TiWO5 [Pm], -1.2% uniaxial deformation along [001] / PET-MAD-S 1.6 (machine-learned potential) / volume per atom: 12 Å3/atom
Sc2Ga2As3N [I4/mmm] / PBEsol+SOC / volume per atom: 17 Å3/atom
Cu2InAlO4 [P-3m1] / r2SCAN meta-GGA / volume per atom: 12 Å3/atom
MgCdZn2O4 [Amm2], +1.5% uniaxial deformation along [010] / DFT (PBE) (remark: doubtful) / static relative permittivity: 10
ordered SnS1.75Se0.25 [Cm], -1% uniaxial deformation along [001] / PET-OMat-S+D3(BJ) (machine-learned potential) / energy difference ΔE with respect to the unstrained lattice: 0.815 meV per atom / longitudinal stress in uniaxial tension (+) or compression (−): -1.113 GPa
Fe2CoPdNi4 [Pmmm], -2.25% uniaxial strain along [010] / PET-OMat-S (machine-learned potential) / energy difference ΔE with respect to the unstrained lattice: 2.795 meV per atom / longitudinal stress in uniaxial tension (+) or compression (−): -3.350 GPa
GaAl2Sb3 [P3m1], pressure: 4 GPa / GW (G0W0 from PBE) / calculated smallest direct gap: 1.337 eV
CsPbI2Br [Pmmm], Pmmm prior to relaxation / revPBE+D3(BJ) / calculated E_gap: 2.2 eV
ZnO [P63/mmc] / SCAN / calculated smallest direct gap: 0.987 eV; vs lab value: ZnO (hexagonal, P63mc): band gap 3.35 eV
zinc blende NbN / DFT (PBE) / volume per atom: 14 Å3/atom; vs lab value: NbN (Fm-3m): volume 10.52 Å³/atom (diffraction)
Hf5N5O2 [C2/m] / SCAN / electronic DOS in a window of about ±0.4 eV centered on the Fermi energy: 0.102 states/eV per atom
La2PbS4 [I-42d], +1.5% uniaxial deformation along [110] / DFT (PBE) / length of lattice vector a: 8.859 angstrom / unit-cell parameter c: 8.761 angstrom / D_calc: 5.926 g cm⁻³ / mean nearest-neighbor separation: 2.918 angstrom / minimum first-shell distance around Pb: 2.999 angstrom / longest Pb bond length in the first coordination shell: 3.215 angstrom
CdIn2SnO6 [P-6m2] / r2SCAN meta-GGA / formation energy: -1.5 eV atom⁻¹
CuPt-type In0.5Ga0.5P, biaxial ε∥ = +1%, (0001) plane / PET-OMAD-S (machine-learned potential) / lowest zone-center optical phonon frequency (negative if imaginary): 58.30 1/cm
Pb3Si3C4Ge2 [P3m1], -3% uniaxial deformation along [1-100], cell otherwise fixed / DFT-LDA / electronic DOS in a window of about ±0.4 eV centered on the Fermi energy: 0.191 states/eV per atom
Ba2OCl2 [Cmmm] / HSE06@PBE / calculated E_gap: 4.5 eV